{"formula": "Ni₄AuIn", "sg": "#12", "xc": "vdW-DF-C09", "atomic volume [A^3/atom]": 13.1}
{"formula": "SrGaBi₂", "sg": "#123", "xc": "TM", "formation energy [eV/atom]": -0.44}
{"formula": "MgRh2S4", "sg": "Fd-3m", "case": "on the lattice of MnRh2S4", "xc": "PET-OMat-S (machine-learned potential)", "bulk modulus B [GPa]": 113}
{"formula": "Ba₂CaSe₃", "sg": "#164", "xc": "OFR2", "electron band mass [m₀]": 0.41}
{"formula": "NbP", "sg": "#109", "xc": "r2SCAN", "atomic volume [A^3/atom]": 15.9}
{"formula": "C18Br6", "sg": "Fdd2", "case": "at 4.5 GPa", "experiment": "C18Br6 (Fdd2) at ambient pressure: volume = 19.28 Å³/atom (150 K, diffraction)", "xc": "rVV10", "atomic volume [A^3/atom]": 16.0}
{"formula": "AgAl2S4", "sg": "P-42m", "case": "+0.5% biaxial strain in the (001) plane", "xc": "N12", "density of states within about 0.2 eV of the Fermi energy [states/eV per atom]": 0.643, "energy difference ΔE with respect to the unstrained lattice [meV atom⁻¹]": 0.236, "mean in-plane stress σ_∥ (positive = tensile) [GPa]": 0.418}
{"formula": "Ti₃Hf₃C₄", "sg": "#156", "case": "lattice fixed to that of Ti₃V₃C₄", "xc": "HSE03", "theoretical E_g [eV]": 0.00}
{"formula": "InGa₆Sb₅As₂", "sg": "#160", "case": "biaxially strained by -1.5% in the (0001) plane", "xc": "r2SCAN", "atomic volume [A^3/atom]": 27.3}
{"formula": "Y2TiFe3Ge4", "sg": "C222", "xc": "PBEsol", "atomic volume [A^3/atom]": 16.5}
{"formula": "Ag2O", "sg": "P42/mnm", "xc": "PBEsol", "remark": "doubtful: the cell is unstable against strain in DFT", "elastic stiffness coefficient c11 [GPa]": 128.8, "elastic stiffness coefficient c12 [GPa]": 134.9, "elastic stiffness coefficient c13 [GPa]": 74.43, "elastic stiffness coefficient c33 [GPa]": 122.5, "elastic stiffness coefficient c44 [GPa]": -86.52}
{"formula": "zinc-blende BeS", "sg": "F-43m", "case": "-1.5% biaxial strain in the (111) plane", "xc": "mBJ", "electron band mass [m₀]": 0.40}
{"formula": "Cr2GaC MAX phase", "sg": "P63/mmc", "case": "-1% biaxial strain in the (0001) plane", "xc": "optPBE-vdW", "density of states within about 0.2 eV of the Fermi energy [states/eV per atom]": 0.860, "energy difference ΔE with respect to the unstrained lattice [meV atom⁻¹]": 2.064, "mean in-plane stress σ_∥ (positive = tensile) [GPa]": -3.097}
{"formula": "RbCoO₆Br", "sg": "#149", "case": "lattice fixed to that of RbCoO₆I", "xc": "TM", "largest atomic spin magnetic moment [μB]": 0.638}
{"formula": "InB₃N₂As₂", "sg": "#25", "xc": "r2SCAN+rVV10", "unit-cell parameter a [angstrom]": 3.182, "b lattice parameter [angstrom]": 6.717, "lattice parameter c [angstrom]": 5.660, "ρ_calc [g/cc]": 4.463, "mean nearest-neighbour (NN) spacing [angstrom]": 1.763}
{"formula": "Sn₂PtS₃Se₃", "sg": "#156", "case": "biaxially strained by +0.8% in the (0001) plane", "xc": "rev-vdW-DF2", "atomic volume [A^3/atom]": 22.9}